- Ca4Al6CrO16 in I-4: HSE06 net magnetic moment μ 0.00 μB per atom
- orthorhombic Ge$_4$TeSe$_3$ in #31, Ge$_{\mathrm{Te}}$ defect: r2SCAN+rVV10, against HSE06's band edges acceptor level above the VBM 0.16 eV, deepest defect level measured from the nearest band edge 0.19 eV
- monoclinic strontium dialuminate in #15: r2SCAN+rVV10 mean atomic volume 13.0 A^3/atom; vs experimental value: volume 13.03 Å³/atom (diffraction)
- rhombohedral Pd$_4$Cu$_5$Al in #166: r2SCAN+rVV10 density 9.93 g/cc, ΔE vs. competing phases 27 meV/atom, E$_{coh}$ 4.53 eV atom⁻¹, DOS at the Fermi level 0.36 per eV per atom
- tetragonal Li$_2$BaSiS$_4$ in #121: r²SCAN net magnetic moment μ 0.00 μB per atom
- tetragonal YNiBC in #129: r²SCAN mean atomic volume 12.0 A^3/atom
- monoclinic Ba$_2$Cu$_2$ZrS$_5$ in #12: HSE06+D3 net magnetic moment μ 0.00 μB per atom
- monoclinic Cu$_2$ZnSiTeS$_3$ in #8, (110)-oriented surface: r2SCAN+rVV10 (remark: from the mean of two faces 1.1 eV apart; a learned potential puts a cut that couldn't be used 0.06 J/m² lower) χ (semilocal DFT) 3.74 eV, E$_{vac}$ − E$_{VBM}$ (semilocal DFT) 4.93 eV
- tetragonal Pd$_3$Cu$_3$Ga$_2$ in #115: r²SCAN modulus of rigidity 51 GPa, E 138 GPa
- SrInAs in P4/nmm, interstitial H: r²SCAN (remark: in a cell of 12 atoms) interstitial hydrogen binding energy -0.09 eV, effective volume of one added hydrogen atom 2.0 Å³
- Ba2Cl7Ho in P21/c: r²SCAN E$_{form}$ -2.84 eV atom⁻¹
- rhombohedral Ti$_5$CN$_4$ in #166: r²SCAN incompressibility 290 GPa